DFT results

TiO2(B) [C2/m], +0.75% uniaxial strain along [010] by DFT (PBEsol) -> mean atomic volume 11.9 A^3/atom [experiment: unstrained TiO2 (P42/mnm): volume = 10.39 Å³/atom (diffraction)]
wurtzite InSb [P6<sub>3</sub>mc, hexagonal], (11-20) plane strained biaxially by +1%, remaining dimensions unchanged by DFT (PBE) -> strain-induced change in total energy 1.914 meV per atom, mean in-plane stress (negative in compression) 0.831 GPa
CuLaC2O6 [R-3] by DFT (PBEsol) -> ρ 4.571 g cm⁻³, mean NN distance 1.502 Å, cell parameter a 4.962 Å, cell length c 16.48 Å, avg. NN distance at the La site (6 neighbors) 2.442 Å
Au1 Cd1 In8 [C222, orthorhombic] by RPBE -> formation energy -0.03 eV/atom
LiNbO3 [C2/m] by DFT (PBEsol) -> mean atomic volume 11.9 A^3/atom [experiment: LiNbO3 (R3c): volume = 10.61 Å³/atom (293 K, diffraction)]
1T-PtTe<sub>2</sub> by vdW-DF-C09 -> calculated band gap E<sub>g</sub> 0.00 eV [experiment: PtTe2 (1T monolayer, P-3m1): band gap = 0.51 eV (monolayer, film, scanning tunneling spectroscopy)]
O1 Zn1 by HSE06 hybrid DFT -> calculated E<sub>g</sub>^dir 2.496 eV [experiment: band gap = 3.34 eV]
CrFeNi2 [P4mm] by MEAM (force field) -> c<sub>44</sub> 76.20 GPa, Voigt-Reuss-Hill Poisson ratio ν<sub>VRH</sub> 0.350, speed of sound (longitudinal, polycrystalline) 5.595 km s⁻¹, v<sub>t</sub> (polycrystal) 2.685 km s⁻¹, elastic Debye temperature θ<sub>D</sub> 398.6 K